Calculated properties

Crystal	Space group	System	lab value	Functional	Result
ordered Sn0.25Si0.25Ge0.5	#160	-	-	GFN1-xTB (tight binding)	volume 25.3 Å³ per atom
SnGe3Se4	Pm	-	-	rev-vdW-DF2	hole mass (harmonic mean over directions) 0.370 m_e
orthorhombic perovskite cadmium titanium oxide	#62	-	density 6.5 g/cm³ (orthorhombic, 298 K), a = 5.422, b = 7.619, c = 5.307 Å (300 K, high-resolution neutron powder diffraction, on the paper's own axes)	DFT (PBEsol)	density 6.344 g/cm³; mean distance to the nearest neighbour 2.020 Å; lattice constant a 5.415 Å; lattice constant b 7.614 Å; lattice constant c 5.289 Å; shortest distance from Cd to another atom 2.235 Å
ordered Hg0.5Zn0.5S	#156	at 2 gigapascals	-	HSE06@PBE	theoretical smallest direct gap 1.519 eV